Computed values

Sn2S3Se (P3m1), neutral Se_{S} (site 3 of 6), 36-atom supercell, elemental reference states | revTPSS (remark: doubtful: it includes the strain energy of another functional's geometry) | ΔEf: 0.1 eV
GeSi4C (P3m1), In substituting for Ge, under -2% of biaxial strain in the (0001) plane (on the ordered crystal's own axes), 1 in 4 | DFT (PBEsol) | unit cell dimension a: 3.540 Å | unit-cell edge length c: 9.327 Å | average bond length at the dopant site (4 nearest neighbors): 2.512 Å | per-atom volume change ΔV/V0: 1.908 %
Mg2CaSb2(10-11) surface (P-3m1), thickness t = 7.1 Å | HSE06 hybrid DFT | valence band maximum below the vacuum level: 5.3 eV
InScLa2O6(010) surface (P21/c), thickness t = 5.7 Å | DFT (PBE) | surface energy per unit area: 1.0 J/m²
Ge2Bi2S5 (Cm) | PET-OMat-S (machine-learned potential) | heat of formation: -0.3 eV atom⁻¹
B3 AlSb(110) surface, thickness t = 15.4 Å | DFT (PBE) | nearest-neighbor distance averaged over all atoms: 2.686 Å | film thickness (nucleus to nucleus): 13.75 Å | minimum nearest-neighbour distance: 2.664 Å
Na6SbBi (P-6m2), (11-20) surface, 13.4 Å film | vdW-DF-cx (remark: doubtful: the gap is so narrow that the bands may be crossed or inverted) | theoretical Eg: 0.1 eV
SnGeSi2O8 (P1) | HSE06 hybrid DFT | theoretical Eg: 5.0 eV
Sn4SSeTe2 (P-1) | r2SCAN meta-GGA | theoretical Eg: 0.0 eV
TiZrBa2O6 (Fm-3m), N_{O}, 16.7% N substitution | mBJ | total spin moment ms of the cell: 1 Bohr magnetons | largest single-site spin moment (m_max): 0.739 Bohr magnetons
rock-salt BaTe (Fm-3m), (110) surface, 22.6 Å film | HSE06@PBE | theoretical Eg^dir: 2.023 eV
Sn3Ge3Si4 (Cm) | DFT (PBEsol) | theoretical Eg: 0.0 eV
rutile GeO2(100) surface (P42/mnm), thickness t = 6.6 Å | DFT (PBEsol) | valence band maximum below the vacuum level: 8.5 eV
zinc-blende ZrC (F-43m), neutral O interstitial, 32-atom cell, C-rich | r2SCAN meta-GGA | ΔEf: -2.0 eV
CsRbO2 (Imm2), (100) surface, 4.2 Å film | HSE06@PBE | theoretical Eg: 2.4 eV
monoclinic WNiO4(001) surface, thickness t = 9.9 Å | revPBE | valence band maximum below the vacuum level: 6.9 eV
In2Ga3AlSb6 (P1), neutral In-on-Sb antisite (site 1 of 6), 24-atom cell, from the pure elements | DFT-LDA (remark: doubtful: it includes the strain energy of another functional's geometry) | ΔEf: 1.1 eV
rock-salt MgO | PET-MAD-S 1.6 (machine-learned potential) | G_VRH: 137.0 GPa | VRH Young's modulus: 320.9 GPa | C11: 310.5 GPa | C12: 88.61 GPa | C44: 157.8 GPa | Poisson's ratio (Voigt–Reuss–Hill average): 0.171; vs experiment: shear modulus 131 GPa (periclase, 298 K, VRH aggregate from single-crystal moduli), Young's modulus 310 GPa (at room temperature, on a single crystal), C11 293 GPa (cubic, single crystal, 298 K), C12 95.3 GPa (periclase, single crystal, 298 K), C44 155 GPa (cubic, single crystal, 298 K), Poisson's ratio 0.18 (295 K, Voigt-Reuss-Hill average of measured elastic constants)
WSSe (R3m), sheet, 3 layers | DFT-LDA (remark: doubtful) | E_vac − E_CBM: 3.6 eV
BiLa4Sb(100) surface (I4mm), thickness t = 4.7 Å | PET-MAD-S 1.6 (machine-learned potential) | surface energy per unit area: 0.8 J/m²
corundum-type In2O3 (R-3c), (10-11) surface, 9.2 Å film | DFT-LDA | theoretical Eg^dir: 0.846 eV; vs experiment: bulk In2O3 (Ia-3): band gap 2.7 eV
CaSb2(010) surface (P21/m), thickness t = 10.7 Å | WC | work function Φ: 3.8 eV
HfSSe (P3m1), sheet, 3 layers thick | HSE06 hybrid DFT | theoretical Eg: 1.3 eV
2H-Si(0001) surface, 15.8 Å layer with hydrogen surface passivation | HSE06@PBE | E_vac − E_CBM: 3.6 eV
marcasite-type RuSb2(100) surface (Pnnm), thickness t = 15.0 Å | revTPSS (remark: doubtful: it includes the strain energy of another functional's geometry) | surface energy per unit area: 1.9 J/m²
Ge7Sn (P3m1), neutral Ge_{Sn}, (0001)-oriented, in-plane biaxial strain of +3%, supercell size 32 atoms | DFT (PBE) | average outward breathing displacement of the defect's nearest neighbours: -0.114 Å | maximum displacement of a host atom from its unrelaxed position: 0.128 Å
4H-SnS2 (P63mc), sheet, 2 layers | PBE+D3(BJ) | valence band maximum below the vacuum level: 6.7 eV; vs experiment: SnS2 (P-3m1): ionisation energy 6.44 eV (single crystal, 300 K, slight surface contamination, possible band bending, XPS)
CdHg2ZnS4 (Cm), (010) surface, 6.2 Å film | DFT (PBE) | valence band maximum below the vacuum level: 5.8 eV
BiScSb2Te6, Pb_{Sb} (site 1 of 2) in a sheet, substituted fraction x = 1/4 | DFT (PBEsol) (remark: doubtful: the moment doesn't fit the electron count, so bands are partly filled on this k-mesh) | total spin moment ms of the cell: 0.664 Bohr magnetons | largest single-site spin moment (m_max): 0.046 Bohr magnetons
TiCu2MgO4 (C2/m) | DFT (PBE) | min. optical phonon freq. at Γ (imag. as negative): 67.76 cm⁻¹
ZrHfC2(10-10) surface (R-3m), thickness t = 5.7 Å | DFT (PBE) | work function Φ: 3.9 eV
hexagonal-diamond Ge(11-20) surface (P63/mmc), 10.0 Å layer with hydrogen surface passivation | DFT (PBE) | valence band maximum below the vacuum level: 4.4 eV